Calculated properties

formula; symmetry; case; method; remark; maximum zone-center phonon frequency (no LO-TO splitting) [1/cm]; lab value
Ba2YNbO6; Fm-3m; -0.5% uniaxial strain along [111]; DFT (PBEsol); without LO-TO splitting; 808; unstrained Ba2YNbO6 (Fm-3m): highest zone-centre phonon = 806 cm⁻¹ (powder, Raman)